Task: estimate the r²SCAN result for SrSiF in R3̄m.
Answer: hole mass (harmonic mean over directions) 1.060 m_e, shear modulus (Hill average) 41.79 GPa, Young's modulus (Hill average) 103.4 GPa, Poisson's ratio (Hill average) 0.237 and longitudinal speed of sound in a polycrystal 5.716 km/s

Q: What does SevenNet-l3i5 (machine-learned potential) give for L12 AuCu₃?
A: The longitudinal speed of sound in a polycrystal is 4.045 km/s, the transverse speed of sound in a polycrystal is 1.747 km/s and the elastic Debye temperature is 247.2 K.
Experiment gives it a Debye temperature of 285 K (ordered L1_2, calorimetric).

Q: What does r²SCAN give for Ir2AuCu21 in P2/m?
A: The formation energy is 0.05 eV/atom.

Q: What does LDA give for RuCoCuAl in P4mm (strained +4.5% in shear between [001] and [110])?
A: The calculated band gap is 0.00 eV.

Task: estimate the AM05 result for Al₂Ga₃N₃As₂ in C2 ((001) in-plane biaxial strain of +3%).
Answer: hole mass (harmonic mean over directions) 0.678 m_e

Task: estimate the PET-OMat-S (machine-learned potential) result for NbRuNiSi₃ in R3m.
Answer: shear modulus (Hill average) 47.28 GPa, Young's modulus (Hill average) 129.5 GPa, elastic constant C11 209.4 GPa, elastic constant C12 122.8 GPa, elastic constant C13 146.1 GPa and elastic constant C33 263.2 GPa

Task: estimate the GGA-PBEsol result for Cu₃ClI₂ in Imm2.
Answer: volume 23.8 Å³/atom

Task: estimate the GW (G0W0@PBE) result for HZO (HfZrO₄) in P4̄m2 (biaxially strained by +2.4% in the (001) plane, cell otherwise fixed).
Answer: calculated smallest direct gap 5.508 eV

Q: What does LAK give for TaWO₅ in C2/c?
A: The density of states within about 0.4 eV of the Fermi level is 0.292 states/eV per atom.

Task: estimate the SevenNet-l3i5 (machine-learned potential) result for In6AlAs6Sb in R3m.
Answer: lowest optical phonon at the zone centre (negative if imaginary) 22.58 cm⁻¹

Task: estimate the r2SCAN+rVV10 result for SrAg₃Al₂ in P6/mmm.
Answer: volume 20.4 Å³/atom

Q: What does GGA-PBEsol give for V5Pd in P4/mmm (+1.6% biaxial strain in the (001) plane, other dimensions held)?
A: The density of states within about 0.2 eV of the Fermi level is 1.143 states/eV per atom, the energy relative to the unstrained cell is 8.740 meV/atom and the mean in-plane stress, positive in tension is 6.730 GPa.

Q: What does GFN1-xTB (tight binding) give for CdPb₄Te₅ in I4/mmm?
A: The bulk modulus is 80 GPa.

Q: What does AM05 give for tetragonal perovskite strontium hafnate?
A: The volume is 13.6 Å³/atom.

Q: What does PBEsol+DMFT give for VW₃Se₆Te₂ in P6̄m2?
A: The largest lasting moment of a d shell in the paramagnet is 0.802 μB, the largest instantaneous moment of a d shell is 2.030 μB and the mass enhancement of the quasiparticles is 1.571.

Q: What does rVV10 give for ZrPtS₄ in P2/m (+1% strain along the [001] axis, no transverse cell relaxation)?
A: The mean electron effective mass is 0.44 m_e.

Q: What does PET-OMat-S+D3(BJ) (machine-learned potential) give for Al₂PAs in R3̄m?
A: The elastic constant C44 is 31.76 GPa, the Poisson's ratio (Hill average) is 0.272, the Vickers hardness (empirical estimate) is 5.777 GPa, the longitudinal speed of sound in a polycrystal is 6.396 km/s, the transverse speed of sound in a polycrystal is 3.579 km/s and the elastic Debye temperature is 421.9 K.

Q: What does GGA-PBEsol give for SrMnRhAs2 in F222?
A: The lattice constant a is 5.654 Å, the lattice constant b is 5.656 Å, the lattice constant c is 11.92 Å, the density is 6.887 g/cm³ and the mean distance to the nearest neighbour is 2.584 Å.

Task: estimate the TM result for MnCo2Pd9 in P4/mmm (on the lattice of MnCo2Ni9).
Answer: density of states within about 0.4 eV of the Fermi level 0.943 states/eV per atom, spin polarisation near the Fermi level -13.34 % and largest spin moment on one atom 3.295 μB

Task: estimate the r²SCAN result for Y₃Tl in Pm3̄m ((111) in-plane biaxial strain of +1.5%).
Answer: volume 29.2 Å³/atom

Q: What does HSE give for Sr₂CdGeN in P2₁/m ((001) in-plane biaxial strain of -3%) (remark: doubtful)?
A: The energy relative to the unstrained cell is 14.83 meV/atom.

Q: What does HSE give for Na2AgTlF6 in R3 (at 7.5 GPa)?
A: The lattice constant a is 5.754 Å, the lattice constant c is 13.93 Å, the density is 5.891 g/cm³, the mean distance to the nearest neighbour is 2.156 Å, the shortest distance from Tl to its first shell of neighbours is 2.116 Å and the longest distance from Tl to its first shell of neighbours is 2.189 Å.

Q: What does r²SCAN give for Pb2HfSnO6 in Fm-3m (remark: doubtful)?
A: The hole mass (harmonic mean over directions) is 0.838 m_e.

Q: What does r²SCAN give for Ga₂Se₂Te in I4₁md ((001) in-plane biaxial strain of +1.5%)?
A: The volume is 29.8 Å³/atom.
In experiments on unstrained Ga2Se2Te (I41md), the volume is 28.26 Å³/atom (diffraction).